Simulation summary

vdW-DF-C09 gives rhombohedral Sn2GeS6 (space group R-3) a volume of 21.1 Å³/atom.
MACE-MPA-0 (machine-learned potential) gives rhombohedral Ta2WCo9 (space group R3m) a volume of 12.0 Å³/atom.
LDA predicts that trigonal In5BAs4Sb2 (space group P3m1) has a volume of 27.3 Å³/atom.
r2SCAN gives tetragonal Cu2O (space group P42/mnm) a volume of 11.3 Å³/atom. When Cu2O (Pn-3m) is measured, the volume is 12.97 Å³/atom (diffraction).
LDA predicts that cubic Y3GaO (space group Pm-3m) has a volume of 19.5 Å³/atom.
PET-OMAD-S (machine-learned potential) predicts that monoclinic ordered InGaS0.5Te2.5 (space group Cm) (+1.5% equibiaxial strain in (100)) has a volume of 31.8 Å³/atom.
PET-MAD-S 1.6 (machine-learned potential) predicts that tetragonal Ca2MgAg4In3 (space group P-4m2) has a volume of 23.6 Å³/atom.
GAM predicts that cubic UNi5 (space group F-43m) has a volume of 13.2 Å³/atom.
r2SCAN predicts that rhombohedral ordered ScTe0.5S0.5 (space group R3m) (+2% equibiaxial strain in (10-10)) has a volume of 21.8 Å³/atom.
PET-OMat-S (machine-learned potential) gives MgCoCu2B (space group P4/mmm) a volume of 12.1 Å³/atom.
r²SCAN+rVV10 predicts that Ba3La6CoCu2 (space group P-31m) (P-31m order with 67% unlike pairs) has a volume of 37.8 Å³/atom.
SCAN+rVV10 predicts that hexagonal Ti2MoCu6 (space group P6/mmm) (at a pressure of 4.5 GPa) has a volume of 12.3 Å³/atom.
rSCAN predicts that hexagonal epsilon-NbN (remark: doubtful: differences from other cells or methods may come from unequal k-meshes, smearings or other settings) has a volume of 11.0 Å³/atom. Measurements on NbN (Fm-3m) find a volume of 10.57 Å³/atom (diffraction).
r2SCAN gives triclinic ordered Zn0.5Cd0.5GeAs2 (space group P1) a volume of 23.9 Å³/atom.
PET-OMat-S (machine-learned potential) predicts that Mg3V2O8 (space group Cmce) has a volume of 11.5 Å³/atom.
PBEsol gives monoclinic V9MoW (space group Cm) (at a pressure of 4.5 GPa) a volume of 13.1 Å³/atom.
r2SCAN gives LiNbO3-type MgTiO3 (space group R3c) (+2% equibiaxial strain in (0001)) a volume of 10.5 Å³/atom. Experimentally, unstrained MgTiO3 (R-3) has a volume of 10.26 Å³/atom (diffraction).
PBEsol predicts that tetragonal Sc5Cu4Al (space group P4/mmm) has a volume of 17.0 Å³/atom.
r2SCAN predicts that orthorhombic HfRh5 (space group Cmmm) (-1.5% equibiaxial strain in (100)) has a volume of 14.4 Å³/atom.
rVV10 predicts that C10H12Cl2CuN4O2 (space group P-1) has a volume of 10.1 Å³/atom. Measurements on it find a volume of 10.40 Å³/atom (123 K, diffraction).
r2SCAN predicts that tetragonal Y3Sc2Al2N7 (space group I4/mmm) has a volume of 12.3 Å³/atom.
rev-vdW-DF2 gives Sn2S3Se (space group P-1) a volume of 24.4 Å³/atom.
PBEsol gives hexagonal MnPt3 (space group P63/mmc) a volume of 14.6 Å³/atom. Measurements on MnPt3 (Pm-3m) find a volume of 14.80 Å³/atom (diffraction).
SevenNet-l3i5 (machine-learned potential) gives hexagonal Sc2O (space group P63mc) a volume of 15.2 Å³/atom.
PBEsol predicts that rhombohedral ordered Ga2.5Al0.5N2P (space group R3) has a volume of 13.8 Å³/atom.
r2SCAN predicts that trigonal Cs2TeO3 (space group P321) has a volume of 26.6 Å³/atom.
MACE-MPA-0 (machine-learned potential) predicts that NaPdAu3C6N6 (space group P312) (at 8 GPa) has a volume of 14.2 Å³/atom.
r2SCAN gives BaLuCuFeO5 (space group P4mm) (+1.5% uniaxial strain along [110]) (remark: not the ground state) a volume of 12.8 Å³/atom. As measured, unstrained BaLuCuFeO5 (P4mm) has a volume of 12.58 Å³/atom (diffraction).
SG4 predicts that tetragonal Sn4PbSe5 (space group I4/m) (ε_[100] = +1.2%, uniaxial) has a volume of 26.7 Å³/atom.
PBEsol gives cubic AgBC4N4 (space group P-43m) a volume of 18.4 Å³/atom.
WC gives cubic ordered Ge0.75Sn0.25 (space group Fm-3m) a volume of 20.3 Å³/atom.
PBEsol gives BaCaPb (space group Pnma) (at 2 GPa) a volume of 35.3 Å³/atom.